First-principles data

Task: estimate the RPBE result for beta-quartz GeO₂.
Answer: E_form -1.2 eV/atom
Experimentally, GeO2 (phase not stated) has a formation enthalpy of -536.8 kJ/mol (298 K).

Q: What does PBE+D3(BJ) give for NbS₃TeW (#156) (remark: doubtful)?
A: The crystallographic density Dx is 7.171 g/cm³, the length of lattice vector c is 12.65 Å and the average of the 6 shortest interatomic distances from the Nb site is 2.625 Å.

Task: estimate the GGA-PBEsol result for Co₃FeMnNi₃ (#115) (at 12 GPa).
Answer: volumetric strain -5.260 %

Q: What does GGA-PBEsol give for ordered Al₀.₅Ga₁.₅O₃ (#146) (+3% biaxial strain in the (0001) plane)?
A: The hole eff. mass (directional harmonic avg.) is 1.591 m₀.

Task: estimate the vdW-DF-cx result for Ca2SrP2O8 (R-3m).
Answer: hole eff. mass (directional harmonic avg.) 1.934 m₀

Task: estimate the non-SCC DFTB+LJ (tight binding) result for a sheet of MoS2 (+4.5% biaxial strain in its plane).
Answer: lowest ω_opt(Γ) (< 0 if imaginary) 473.0 1/cm

Task: estimate the PBEsol+SOC result for Mo2NbN3 (P-6).
Answer: calculated E_gap 0.0 eV

Task: estimate the r²SCAN result for Fe₂O₉Se₃ (#176) (+3% uniaxial strain along [0001], other dimensions held) (remark: not the ground state).
Answer: average distance from each atom to its closest neighbor 1.739 Å, min. Se–1NN distance 1.698 Å and first-shell Se bond distance (max.) 1.736 Å

Task: estimate the PET-OMat-S (machine-learned potential) result for MoN₃Ta₂ (#174).
Answer: G_Hill 144.1 GPa, aggregate Young's modulus Y (VRH) 373.7 GPa, elastic modulus C11 469.6 GPa, elastic modulus C12 247.7 GPa, elastic modulus C13 184.0 GPa and elastic modulus C33 587.9 GPa

Q: What does SevenNet-l3i5 (machine-learned potential) give for ordered Ba₀.₅Ca₀.₅NbO₃ (#123)?
A: The G_Hill is 62.12 GPa, the aggregate Young's modulus Y (VRH) is 165.9 GPa, the elastic modulus C11 is 323.8 GPa, the elastic modulus C12 is 96.14 GPa, the elastic modulus C13 is 87.73 GPa and the elastic modulus C33 is 321.3 GPa.

Task: estimate the GGA-PBEsol result for B₈CrW (#12) (+1.6% biaxial strain in the (010) plane).
Answer: average volume per atom 8 Å^3/atom

Task: estimate the r²SCAN result for willemite-II N₄Si₃ (+2% uniaxial strain along [111]).
Answer: average volume per atom 10 Å^3/atom
Experimentally, unstrained N4Si3 (P63/m) has a volume of 10.39 Å³/atom (150 K, diffraction).